DFT results

At the HSE06+D3(BJ) level, Fe3GeTe2 (space group P63/mmc) shows a largest on-site spin moment of 3.132 μ_B. As measured, Fe3GeTe2 (P63/mmc) has an ordered moment of 1.625 μB (for Fe, saturation moment per Fe at 0 K).
At the rMS-RPBEl level, a neutral Se vacancy (site 7 of 8) in Nb2WMoSe8 (space group P3m1) (36-atom cell) shows an electronic DOS in a window of about ±0.4 eV centered on the Fermi energy of 0.368 states/eV per atom.
At the SCAN+rVV10 level, As substituting for Si (5-fold site) in La2ScPd4Si3 (space group C222) (1 in 9) shows an electronic DOS in a window of about ±0.4 eV centered on the Fermi energy of 0.586 states/eV per atom.
At the rVV10 level, Sb(Te) (site 1 of 2) in Nb1 Se6 Te2 W3 (space group P3m1) (site fraction 1/8) shows an electronic DOS in a window of about ±0.4 eV centered on the Fermi energy of 0.393 states/eV per atom.
At the optB86b-vdW level, Ge1 Mg1 O6 Y2(11-20) (space group R-3) (10.8 Å thick film) shows an ionisation energy of 6.42 eV.
According to PET-OMAD-S (machine-learned potential), Ag(Ru) in Ir1 Ru1 Si2 Sr1 (space group I-4m2) (site fraction 1/5) has a substitution energy of 1.51 eV.
At the DFT-PBEsol level, Mo3 Nb1 W1 (space group I4mm) (remark: without LO-TO splitting) shows a highest Γ-point phonon frequency of 260 1/cm.
According to DFT-HSE06, C11 N1 O3 Zr15 (space group Cm) has an electronic DOS in a window of about ±0.4 eV centered on the Fermi energy of 0.247 states/eV per atom.
At the HLE17 level, Bi1 Br2 O2 Sm1 (space group P4mm) shows an electronic DOS in a window of about ±0.4 eV centered on the Fermi energy of 0.895 states/eV per atom, a spin polarisation in the vicinity of the Fermi level of 73.94 % and a largest on-site spin moment of 5.205 μ_B.
At the DFT-HSE06 level, a neutral Y vacancy (site 1 of 2) in Y3GeTe2 (space group Immm) (30-atom cell, from the pure elements) (remark: doubtful: it includes the strain energy of another functional's geometry) shows a ΔE_f of 2.46 eV.
According to DFT-PBEsol, Bi(S) (4-fold site) in Cl2 Li5 P1 S4 (space group Amm2) (dopant: Bi, 6.25%) has a unit cell dimension a of 7.209 Å, a unit-cell edge length b of 10.41 Å, a unit cell dimension c of 5.968 Å, an average distance from the impurity site to its closest neighbour of 2.560 Å and a relative change in mean atomic volume of 2.086 %.
According to SG4, a neutral F vacancy in CaRhAsF (space group P4/nmm) (32-atom cell) has an electronic DOS in a window of about ±0.4 eV centered on the Fermi energy of 0.474 states/eV per atom.
According to DFT-r2SCAN, Sc(Hf)⁰ in Cu2 Hf1 Sc3 (space group P4/mmm) (24-atom supercell) has a mean outward displacement of first-shell atoms from the defect site of 0.015 Å and a maximum atomic displacement in the host lattice of 0.023 Å.
At the DFT-r2SCAN level, Fe1 Rh4 Si2(10-11) (space group R-3m) (6.9 Å thick film) shows a magnetization M of 0.66 μB/atom.
At the DFT-PBEsol level, Pt1 Rh2 Ru1(100) (space group I-4m2) (5.7 Å thick film) shows an electronic DOS in a window of about ±0.2 eV centered on the Fermi energy of 1.431 states/eV per atom.
According to rev-vdW-DF2, Te(Se)⁰ in a sheet of Pt3 S4 Se1 Te1 (36-atom supercell) (remark: doubtful) has an ionisation energy of 5.35 eV.
At the DFT-HSE06 level, Co2 Fe1 Ni2 Pt5(110) (space group P2/m) (6.9 Å thick film) shows an electronic DOS in a window of about ±0.2 eV centered on the Fermi energy of 0.232 states/eV per atom, a spin polarisation in the vicinity of the Fermi level of -8.01 % and a largest on-site spin moment of 3.578 μ_B.
According to AM05, Se substituting for N in AgBC4N4 (space group P-43m) (1 in 16) has a M_tot per cell of 1 μ_B and a largest on-site spin moment of 0.338 μ_B.
At the r2SCAN+D4 level, Bi2 O6 U1 (space group P-3m1) (remark: doubtful: it includes the strain energy of another functional's geometry) shows an E_form of -2.21 eV atom⁻¹.
According to DFT-r2SCAN, Vac(Ba)⁰ (next to 4 Cu and 8 Ge) in Ba2 Cu1 Ge3 (space group Fmmm) (24-atom supercell, referenced to the pure elements) has a ΔE_f of 3.34 eV.
At the DFT-PBEsol level, Fe1 N1 Zr3(110) (space group Cmcm) (6.2 Å thick film) shows a calculated E_g of 0.00 eV.
According to DFT-HSE06, Cu1 P1 S1(010) (space group Pnma) (8.8 Å thick film) has an electronic DOS in a window of about ±0.2 eV centered on the Fermi energy of 0.209 states/eV per atom.
At the mBEEF level, AgBS2 (space group R3c) shows a median photon energy of the optical transitions of 6.416 eV.
According to DFT-r2SCAN, Fe(Cu) in Al3 Cu2 (space group P-3m1) (site fraction 1/12) (remark: doubtful) has a substitution energy of -0.85 eV.